Calculated properties

PET-MAD-S 1.6 (machine-learned potential) run on AlB2-type yttrium diboride finished: volume = 12.2 Å³ per atom [experimental value: volume 12.12 Å³/atom (diffraction)]
DFT-PBE run on orthorhombic Zn-Bi compound ZnBi (space group Pbca), (001) facet, 12.4 Å slab finished: density of states within about 0.2 eV of the Fermi level = 0.188 states/eV per atom
DFT-PBE run on cubic Fe-Mo compound FeMo (space group Pm-3m) finished: density = 9.217 g/cm³, mean distance to the nearest neighbour = 2.609 Å, mean distance from Mo to its 8 nearest neighbours = 2.609 Å, mean distance from Fe to its 8 nearest neighbours = 2.609 Å [experimental value: FeMo (P42/mnm): density 9 g/cm³]
DFT-PBEsol run on hexagonal TaSiC2 (space group P6_3mc), neutral missing C atom (next to 1 Si and 3 Ta), 32 atoms/cell finished: mean outward shift of the defect site's first shell of neighbours = -0.136 Å, largest shift of a host atom = 0.189 Å
PBE0 run on hexagonal-diamond germanium, N substitutional, -2% equibiaxial strain parallel to (0001), N doping level 25% finished: calculated gap between filled and empty levels = 0.000 eV
optB88-vdW run on rhombohedral GeSb2Se4 (space group R3m), two-dimensional crystal, layer count 1 finished: cleavage energy = 0.40 J/m²
DFT-r2SCAN run on trigonal GeSi2C2Sn (space group P3m1), neutral missing Ge atom (site 1 of 2), 48 atoms/cell finished: density of states within about 0.4 eV of the Fermi level = 0.089 states/eV per atom
DFT-PBEsol run on γ-triphosphorus pentanitride, (100) facet, 3.9 Å slab finished: ionization potential = 5.06 eV
DFT-r2SCAN run on MgCdSe2 (space group I-42d), (110) surface, 17.0 Å film (remark: doubtful: it includes the strain energy of another functional's geometry) finished: surface energy = 0.46 J/m²
MACE-MPA-0 (machine-learned potential) run on Zn3SeTe2 (space group Imm2) (remark: without LO-TO splitting) finished: top optical phonon = 197 cm⁻¹
PET-OMat-S (machine-learned potential) run on Ta3Nb3Ga4 (space group Amm2) finished: bulk modulus = 175 GPa
DFT-PBEsol run on HgMgS2 (mercury magnesium sulfide), (110)-oriented slab, film thickness ~11 Å, {100}-oriented with respect to the parent cubic axes finished: work function = 4.92 eV
PBE+D3(BJ) run on monoclinic HfSnSe2Te2 (space group Pm), two-dimensional crystal, 2-layer stack (remark: doubtful) finished: density of states within about 0.2 eV of the Fermi level = 0.253 states/eV per atom
r²SCAN+rVV10 run on orthorhombic Hf2NbTi5Si8 (hafnium niobium titanium silicide) (space group Pmm2), Na substituting for Hf (site 1 of 2), substituted fraction x = 1/4 finished: density of states within about 0.4 eV of the Fermi level = 0.526 states/eV per atom
DFT-PBE run on rock-salt TiN (space group Fm-3m) finished: density of states within about 0.4 eV of the Fermi level = 0.420 states/eV per atom
rev-vdW-DF2 run on trigonal NbWS3Se (space group P3m1), neutral W-on-Se antisite, 24 atoms/cell finished: mean outward shift of the defect site's first shell of neighbours = -0.268 Å, largest shift of a host atom = 0.321 Å
DFT-PBEsol run on orthorhombic Pd-Pt-Au-Ag compound Pd2PtAu2Ag (space group Amm2) finished: calculated band gap = 0.00 eV
DFT-HSE06 run on HgCd2S2Se (space group P3m1), (11-20) surface, 6.4 Å film finished: calculated smallest direct gap = 2.190 eV
BLYP run on monoclinic Mg2CdZnTeSO2 (space group Pm) (remark: doubtful: it includes the strain energy of another functional's geometry) finished: energy of formation = -1.35 eV per atom
DFT-PBE run on defect chalcopyrite cadmium gallium telluride, Cu substituting for Cd, substituted fraction x = 1/5 finished: lattice constant a = 6.183 Å, lattice constant c = 12.00 Å, mean distance from the doped site to its 4 nearest neighbours = 2.609 Å, change in volume per atom = -2.241 %
DFT (LDA) run on chalcopyrite copper gallium diselenide, (110) facet, 7.9 Å slab finished: ionization potential = 5.44 eV
DFT-PBEsol run on orthorhombic Ag12Sn3Sb (silver tin antimonide) (space group Pmm2), neutral Sn-on-Ag antisite (site 5 of 8), 32-atom simulation cell, with respect to the elemental phases finished: defect formation energy = 0.65 eV
r²SCAN+rVV10 run on orthorhombic WMoO6 (tungsten molybdenum oxide) (space group Pmn2_1), two-dimensional crystal, layer count 1 finished: energy of formation = -2.14 eV per atom
DFT-PBEsol run on Ca6As3Br2Cl (space group P31m) finished: static permittivity = 9.8
MACE-MPA-0 (machine-learned potential) run on monoclinic ZrHf2CN2 (space group C2) finished: bulk modulus = 282 GPa
DFT-r2SCAN run on tetragonal niobium phosphide (space group I4_1md), (110) facet, 7.0 Å slab finished: mean distance to the nearest neighbour = 2.458 Å, distance between the film's outermost nuclei = 6.033 Å, shortest distance between two atoms = 2.381 Å
DFT (LDA) run on ScZrGa2Ge2 (space group Amm2), (010) surface, 7.7 Å film finished: density of states within about 0.2 eV of the Fermi level = 0.512 states/eV per atom
DFT-r2SCAN run on Cs4CdAsP (space group R3m), (11-20) surface, 15.5 Å film finished: mean distance to the nearest neighbour = 3.083 Å, distance between the film's outermost nuclei = 12.95 Å, shortest distance between two atoms = 2.392 Å
PBEsol+D3(BJ) run on alpha-gallium oxide (space group R-3c), (0001) facet, 4.5 Å slab finished: calculated smallest direct gap = 2.251 eV [experimental value: bulk Ga2O3 (α (corundum), R-3c): smallest direct gap 5.3 eV]
DFT-PBEsol run on monoclinic Hf2Zr2CN3 (space group C2/m) finished: density of states within about 0.4 eV of the Fermi level = 0.279 states/eV per atom
DFT-r2SCAN run on Sc2InN3 (space group C2/m) finished: lattice constant a = 16.72 Å, lattice constant b = 3.231 Å, lattice constant c = 5.594 Å, β of the conventional cell = 109.2 °
DFT-PBEsol run on YGaAl2O6 (space group R32) (remark: doubtful) finished: hole mass (harmonic mean over directions) = 0.801 m_e